DFT results

r²SCAN gives Na₂CuZnAl₃Si₂ (Imm2, No. 44) a Young's modulus of 88 GPa.
r2SCAN+rVV10 gives Sc₄Cr₅MoO₂₄ (Cmm2, No. 35) a bulk elastic modulus of 32 GPa.
r2SCAN+rVV10 predicts that the (101) surface of Er₃CoI₃ (P2₁/m, No. 11) (no spin) has a surface energy σ of 0.3 J m⁻².
r2SCAN+U predicts that MnAl₂O₄ spinel (Fd-3m, No. 227) has a bulk elastic modulus of 199 GPa. Measurements on it find a bulk modulus of 200 GPa (single crystal, Brillouin scattering).
HSE06 with spin-orbit coupling where it matters, at 300 K predicts that SnAs₂O₆ (P-31m, No. 162) has a HSE06 electron DOS mass of 0.34 m₀.
GGA-PBEsol gives Zr₄Al₂N (Pmma, No. 51) a heat of formation of -0.7 eV per atom.
r²SCAN gives AgInSnSe₂S₂ (Imma, No. 74) a heat of formation of -0.5 eV per atom.
r²SCAN gives LaV3O9 (P21/m) a calculated direct gap Eg^dir of 2.95 eV.
r2SCAN, against HSE06's band edges predicts that H in an interstitial position (Hᵢ) in ZnTe has a donor ionization energy of 1.14 eV, an acceptor level position above Ev of 1.09 eV, an ionization energy of the deepest defect level, measured from the nearer band edge of 1.09 eV and a defect formation energy of interstitial hydrogen in the +1 charge state for EF at the top of the valence band of 1.22 eV.
r²SCAN predicts that the (110) surface of MgZnSiO₄ (Pnma, No. 62) has a surface energy σ of 1.4 J m⁻².
r²SCAN predicts that the (211) surface of Rh₃Sn (Pm-3m, No. 221) has a surface energy σ of 1.7 J m⁻².
r2SCAN+U, scaled to measurement gives CaMgSnS₄ (P4₁22, No. 91) (remark: relaxed in a mixed state, so perhaps too high) a Mn²⁺ emission energy (r2SCAN+U) of 2.31 eV.